First-principles data

Task: estimate the GGA-PBE result for Al3P2As in No. 156 (ε_[0001] = -1.2%, uniaxial) (remark: without LO-TO splitting).
Answer: highest zone-center phonon frequency 433 cm⁻¹

Q: What does SevenNet-l3i5+D3(BJ) (machine-learned potential) give for Sb2Te3 (diantimony tritelluride) in No. 62 (remark: without LO-TO splitting)?
A: The highest zone-center phonon frequency is 152 cm⁻¹.
When Sb2Te3 (R-3m) is measured, the highest zone-centre phonon is 166.4 cm⁻¹ (Raman).

Q: What does PET-MAD-S 1.6 (machine-learned potential) give for InPb2VO6 in No. 38 (remark: without LO-TO splitting)?
A: The highest zone-center phonon frequency is 841 cm⁻¹.

Task: estimate the SevenNet-l3i5 (machine-learned potential) result for ordered SrIn0.8Al0.2 in No. 123 (remark: without LO-TO splitting).
Answer: highest zone-center phonon frequency 143 cm⁻¹

Q: What does GGA-PBEsol give for YSc4N5 in I4/m (+1% biaxial strain in the (110) plane) (remark: without LO-TO splitting)?
A: The highest zone-center phonon frequency is 564 cm⁻¹.

Q: What does r²SCAN give for Ta2MoHg in No. 225 (pressure: 4 GPa) (remark: without LO-TO splitting)?
A: The highest zone-center phonon frequency is 203 cm⁻¹.

Q: What does GGA-PBEsol give for LiIn3As2Se2 in No. 115 (remark: without LO-TO splitting)?
A: The highest zone-center phonon frequency is 353 cm⁻¹.

Task: estimate the SevenNet-0 (machine-learned potential) result for ordered Cd0.5Zn0.5S0.75Se0.25 in No. 156 (remark: without LO-TO splitting).
Answer: highest zone-center phonon frequency 299 cm⁻¹